First-principles data

crystal	symmetry	system	theory	calculated smallest direct gap [eV]	measured
(010) ordered Mg0.75Zn0.25O surface	C2/m	7.5 Å film	HSE06	2.815	-
(11-20) Na3ClI2 surface	P-3m1	8.8 Å film	PBE	3.400	-
(11-20) ordered Cd0.5Hg0.5Se surface	P3m1	8.8 Å film	PBE	1.061	-
(110) TiSnS4 surface	Imma	7.6 Å film	PBE	0.632	-
Al2B3P5	Cm	(010) surface, 6.8 Å film	WC	0.786	-
(001) rock-salt PbS surface	-	8.8 Å film	HSE06	1.437	bulk PbS (rocksalt, Fm-3m): smallest direct gap 0.41 eV (300 K)
(001) NaLuO2 surface	I41/amd	7.5 Å film	PBE0@PBE	5.123	-
(010) ordered In0.4Ga0.2Al0.4As surface	Cm	6.2 Å film	PBEsol	0.672	-
zinc-blende MgSe	F-43m	-	rSCAN	3.286	band gap 4.05 eV (zinc blende, 300 K)
GeSb2S2Te2	R3m	-	HSE06	1.027	-
(010) ordered Sn0.5Si0.5O2 surface	Cmmm	6.4 Å film	PBE0@PBE	4.137	-
(100) ZrOSe surface	P4/nmm	5.5 Å film	HSE06@PBE	1.818	-
ordered Hf0.5Ti0.5Se2	Pc	-	r2SCAN	0.473	-
AlBN2	R3m	(11-20) surface, 4.3 Å film	PBEsol	0.987	-
(010) orthorhombic MgGeN2 surface	-	6.6 Å film	PBE0@PBE	4.065	MgGeN2 (Pna21): band gap 4.28 eV (film, optical transmittance)
InS	P63/mmc	-	LDA	0.571	InS (β, orthorhombic): smallest direct gap 2.58 eV